First-principles data

Crystal & Symmetry & Case & Theory & Remark & Result & measured \\
\hline
SrSnS2 & Pmc21 & - & rVV10 & - & calculated electronic band gap 0.31 eV & - \\
BaCa4Te5 & I4/mmm & - & r2SCAN & - & mean atomic volume 35.1 A^3/atom & - \\
Pt4Si3Ge5 & P-43m & - & optB88-vdW & - & calculated electronic band gap 0.00 eV & - \\
Al4RhIr & C2/m & - & r2SCAN & - & a 8.582 Å; cell parameter along the b axis 3.558 Å; cell parameter along the c axis 5.836 Å; D_calc 7.984 g/cm3; avg. NN distance r_NN 2.617 Å; conventional unit cell angle β 109.8 ° & - \\
BiSF & P3m1 & - & rVV10 & - & ΔH_f -1.38 eV/atom & - \\
Al6ZnCa & P4/mmm & - & HSE06 & - & calculated electronic band gap 0.00 eV & - \\
AlGa2PAs2 & I-4m2 & +3% uniaxial strain along [100], other dimensions held & TPSSh & - & calculated direct band gap 1.759 eV & - \\
AlPtRuTi & I-4m2 & - & r2SCAN & - & mean atomic volume 14.4 A^3/atom & - \\
Sn3CdTeSSe2 & Amm2 & - & SevenNet-0 (machine-learned potential) & - & mean atomic volume 28.4 A^3/atom & - \\
Ti2BiKO6 & P4mm & - & HSE06 & doubtful: it relaxed to a cell whose proportions differ from the given one's by over 8% & ΔH_f -2.51 eV/atom & - \\
Sn2Rb2PSb & P3m1 & - & LDA & - & lowest zone-centre optic mode frequency (negative when imaginary) 38.06 cm⁻¹ & - \\
La2Mn2O3S2 & I4/mmm & - & r2SCAN & not the ground state & maximum atom-resolved spin moment 4.200 Bohr magnetons & - \\
orthorhombic dicadmium stannate & - & +1.2% biaxial strain in the (100) plane & MACE-MPA-0 (machine-learned potential) & - & mean atomic volume 13.4 A^3/atom & unstrained Cd2SnO4 (Pbam): volume = 12.51 Å³/atom (diffraction) \\
GaNi4Nb & C2/m & -1% biaxial strain in the (010) plane & PBEsol & without LO-TO splitting & highest optical phonon frequency at Γ 313 cm⁻¹ & - \\
Ni2Ag4Ti2B & I4/mmm & - & PBEsol+SOC & - & net spin moment 0.39 μ_B/atom & - \\
Bi3SbS3Te3 & Pm & - & r2SCAN+D3(BJ)-ATM & - & ΔH_f -0.33 eV/atom & - \\
W2MoN3 & R32 & - & PBEsol+DMFT & - & largest local d moment surviving at long times in the paramagnet 0.110 Bohr magnetons; max. instantaneous d moment 1.700 Bohr magnetons; quasiparticle mass enhancement 1.051 & - \\
RhKTe2 & P-3m1 & - & PBEsol & without LO-TO splitting & highest optical phonon frequency at Γ 205 cm⁻¹ & - \\
Ti3MoC3N & Amm2 & - & r2SCAN & - & λ 0.672; electronic mean free path at T = 300 K 3.582 nm & - \\
InPS3 & Immm & - & HSE06 & - & calculated electronic band gap 2.29 eV & - \\
ZnBaOTe & P6_3mc & - & SCAN & - & mean atomic volume 25.7 A^3/atom & - \\
TiGeO4 & P2/c & - & r2SCAN & - & mean atomic volume 9.7 A^3/atom & - \\
Mn8BC3 & P422 & - & PET-OMat-S (machine-learned potential) & - & ΔH_f -0.05 eV/atom & - \\
AuRb4HCl2 & P2/m & on the lattice of Cs4AuHCl2 & r2SCAN & - & lowest zone-centre optic mode frequency (negative when imaginary) 16.76 cm⁻¹ & - \\
SrLiP & P4/nmm & - & SOGGA & - & hole effective mass (harmonic mean over directions) 0.260 m_0 & - \\
CdSrSi & I-4m2 & - & HSE06 & - & elastic stiffness c33 113.2 GPa; elastic stiffness c44 27.52 GPa; isotropic Poisson ratio (VRH) 0.260; longitudinal sound speed in the polycrystalline material 4.187 km s⁻¹; polycrystalline transverse sound velocity 2.386 km s⁻¹; Θ_D (elastic) 263.6 K & - \\
VRuIrGa & F-43m & at 3 GPa & HSE06 & - & lowest zone-centre optic mode frequency (negative when imaginary) 203.6 cm⁻¹ & - \\
Au2ZrSr & P4/mmm & - & PBEsol & - & direction-averaged ρλ 12.11 10⁻¹⁶ Ω m²; product of resistivity and electron mean free path in the ab plane 9.271 10⁻¹⁶ Ω m²; ρλ figure of merit for c-axis transport 31.30 10⁻¹⁶ Ω m²; isotropic Poisson ratio (VRH) 0.345; longitudinal sound speed in the polycrystalline material 3.347 km s⁻¹; polycrystalline transverse sound velocity 1.629 km s⁻¹ & - \\
MgRb2CsBr5 & Immm & -1.5% biaxial strain in the (100) plane & LDA & - & calculated electronic band gap 3.63 eV & - \\
Zr6CuIn & Pm-3 & - & HSE06 & - & isotropic Poisson ratio (VRH) 0.267; longitudinal sound speed in the polycrystalline material 4.900 km s⁻¹; polycrystalline transverse sound velocity 2.764 km s⁻¹; Θ_D (elastic) 330.2 K & - \\
15R-carborundum & R3m & +0.8% uniaxial strain along [11-20] & AM05 & - & calculated electronic band gap 1.76 eV & unstrained SiC (15R, R3m): band gap = 3.02 eV (0 K, indirect) \\
KCu4S3 & P4/mmm & - & OFR2 & - & calculated electronic band gap 0.00 eV & band gap = 0 eV (metallic, no gap) \\